With r²SCAN, we obtain for Pt replacing Pd (PtPd) in trigonal GeNi₃PdSi (space group P3m1, trigonal) (1 in every 6 substituted) a lattice parameter a of 3.954 Å, a lattice parameter c of 5.322 Å, a mean distance between the dopant and its 14 nearest neighbours of 2.694 Å and a relative change in volume per atom of 0.027 %. Calculations on tetragonal Ir₂VW (space group P4/mmm, tetragonal) with r²SCAN yield a lattice parameter a of 3.875 Å and a lattice parameter c of 3.805 Å. Calculations on Zn replacing Pd (ZnPd) (4-fold site) in orthorhombic As₄La₂MgPd₃ (space group C222, orthorhombic) (1 in every 9 substituted) with r²SCAN yield a lattice parameter a of 6.286 Å, a lattice constant b of 6.263 Å, a lattice parameter c of 10.44 Å, a mean distance between the dopant and its 4 nearest neighbours of 2.592 Å and a relative change in volume per atom of 1.117 %. With r²SCAN, we obtain for Ge substituting for Si (site 2 of 3) in ZnSi3O7 (space group Cc) (1 in 12) a lattice parameter a of 6.972 Å, a lattice constant b of 7.881 Å, a lattice parameter c of 9.218 Å, a mean distance between the dopant and its 4 nearest neighbours of 1.737 Å and a relative change in volume per atom of 1.116 %. With r²SCAN, we obtain for Lu replacing Ti (LuTi) in ilmenite nickel titanate (1 in every 8 substituted) (remark: not the ground state) a lattice parameter a of 5.069 Å, a lattice parameter c of 13.67 Å, a mean distance between the dopant and its 6 nearest neighbours of 2.187 Å and a relative change in volume per atom of 1.374 %. Calculations on trigonal Ag₆ClF₃Mo₂O₇ (space group P3m1, trigonal) with GGA-PBEsol yield a lattice parameter a of 7.408 Å and a lattice parameter c of 5.785 Å. As measured, it has a = 7.449, c = 5.919 Å (diffraction). With r²SCAN, we obtain for PdSnS (space group P213) a lattice parameter a of 6.175 Å. With r²SCAN, we obtain for hexagonal Hf₆Sn₂Zn (space group P-62m, hexagonal) a lattice parameter a of 7.673 Å, a lattice parameter c of 3.744 Å, a ρ of 11.95 g/cm³, an average nearest-neighbour interatomic distance of 2.841 Å and a minimum atomic pair distance r_min of 2.663 Å.